Computed values

The V_O (q = 0) defect (site 1 of 4) in ordered HfSn₀.₂₅Ge₀.₂₅Si₀.₅O₄ (P4̄m2, tetragonal) (24-atom cell) was studied in HSE06@PBE, where its theoretical largest energy gap near the Fermi level equals 2.586 eV and its theoretical highest occupied to lowest unoccupied eigenvalue gap equals 2.586 eV. The V_O (q = 0) defect (6-fold site) in lanthana (P3̄m1, trigonal) (under -1% of biaxial strain in the (0001) plane, 30-atom cell) was studied in DFT (PBE), where its theoretical largest energy gap near the Fermi level equals 3.087 eV and its theoretical highest occupied to lowest unoccupied eigenvalue gap equals 0.534 eV. Measurements on undoped La2O3 (P-3m1) find a band gap of 5.4 eV (single crystal, optical absorption edge). Within HSE06 hybrid DFT, the Sb_Se defect in Mg₂HgS₂Se (P3m1, trigonal) (1 in 4) (remark: doubtful) is found to have a theoretical largest energy gap near the Fermi level of 0.947 eV, a M_tot per cell of 0.000 μ_B and a maximum spin magnetic moment on a single atom of 0.000 μ_B. Within HSE06@PBE, the Zn_Cd (q = 0) defect in Cd₂ZnTe₃ (I4̄m2, tetragonal) (30-atom cell) is found to have a theoretical largest energy gap near the Fermi level of 1.663 eV and a theoretical highest occupied to lowest unoccupied eigenvalue gap of 1.663 eV. zinc gallium selenide (I4̄, tetragonal) (under +3% of biaxial strain in the (001) plane) was studied in HSE06 hybrid DFT, where its theoretical largest energy gap near the Fermi level equals 2.262 eV and its theoretical highest occupied to lowest unoccupied eigenvalue gap equals 2.262 eV. In experiments on unstrained ZnGa2Se4 (defect chalcopyrite, I-4), the band gap is 2.2 eV (298 K, approximate). The Cu_Zn defect (site 2 of 2) in ordered Cd₀.₂₅Zn₀.₇₅O (Amm2, orthorhombic) (16.7% Cu) was studied in HSEsol, where its theoretical largest energy gap near the Fermi level equals 1.639 eV, its theoretical highest occupied to lowest unoccupied eigenvalue gap equals 1.639 eV, its M_tot per cell equals 1 μ_B and its maximum spin magnetic moment on a single atom equals 0.778 μ_B. Measurements on Cd0.25Zn0.75O (alloy, P63mc) find a band gap of 2.46 eV (film, near-band-edge luminescence). The Ga_Sb (q = 0) defect in gallium antimonide (P3m1, trigonal) (36-atom cell) was studied in r2SCAN meta-GGA, where its theoretical largest energy gap near the Fermi level equals 0.216 eV and its theoretical highest occupied to lowest unoccupied eigenvalue gap equals 0.000 eV. Experimentally, undoped GaSb (sphalerite, F-43m) has a band gap of 0.72 eV. Within HSE06 hybrid DFT, a neutral O vacancy (site 3 of 4) in Bi2Al4O9 (Pbam) (30-atom cell) is found to have a theoretical largest energy gap near the Fermi level of 2.330 eV and a theoretical highest occupied to lowest unoccupied eigenvalue gap of 2.330 eV. The V_In (q = 0) defect in ordered In₀.₅Al₀.₅P (P3m1, trigonal) (36-atom cell) was studied in B3LYP, where its theoretical largest energy gap near the Fermi level equals 1.329 eV, its theoretical highest occupied to lowest unoccupied eigenvalue gap equals 0.522 eV and its maximum spin magnetic moment on a single atom equals 0.118 μ_B. Experiment gives In0.5Al0.5P (alloy, F-43m) a smallest direct gap of 2.61 eV (film, 6e+17 carriers per cm³, p-type cladding layer in laser structure, photoreflectance). The V_C (q = 0) defect in Si₅C₃ (P4̄3m, cubic) (32-atom cell) was studied in HSE06 hybrid DFT, where its theoretical largest energy gap near the Fermi level equals 0.637 eV and its theoretical highest occupied to lowest unoccupied eigenvalue gap equals 0.637 eV. The Ti_Zr (q = 0) defect in ordered Zr₀.₅Ti₀.₅GeO₄ (Immm, orthorhombic) (48-atom cell) was studied in PBE0, where its theoretical largest energy gap near the Fermi level equals 3.759 eV and its theoretical highest occupied to lowest unoccupied eigenvalue gap equals 3.759 eV. Within WC, ordered BaZr₀.₅Ti₀.₅O₃ (P4mm, tetragonal) is found to have a theoretical largest energy gap near the Fermi level of 2.312 eV and a theoretical highest occupied to lowest unoccupied eigenvalue gap of 2.312 eV. As measured, BaZr0.5Ti0.5O3 (alloy, Pm-3m) has a band gap of 3.3 eV (diffuse reflectance). Mg₂H₂O₃ (P3̄m1, trigonal) was studied in DFT-LDA, where its theoretical largest energy gap near the Fermi level equals 4.014 eV and its theoretical highest occupied to lowest unoccupied eigenvalue gap equals 4.014 eV. Within HSE06@PBE, the Sn_Si (q = 0) defect (next to 4 Si) in ordered Sn₀.₂₅Si₀.₇₅ (P4̄m2, tetragonal) (32-atom cell) is found to have a theoretical largest energy gap near the Fermi level of 0.766 eV and a theoretical highest occupied to lowest unoccupied eigenvalue gap of 0.766 eV. Within r2SCAN+D3(BJ), As substituting for S (next to 2 Pt and 1 Sn) in SnPtS4 (C2/m) (1 in 24) is found to have a theoretical largest energy gap near the Fermi level of 0.525 eV and a theoretical highest occupied to lowest unoccupied eigenvalue gap of 0.172 eV. Within r2SCAN meta-GGA, a neutral O vacancy (next to 1 Ge) in HfZrSiGeO8 (I-4m2) (36-atom cell) is found to have a theoretical largest energy gap near the Fermi level of 3.810 eV and a theoretical highest occupied to lowest unoccupied eigenvalue gap of 3.810 eV.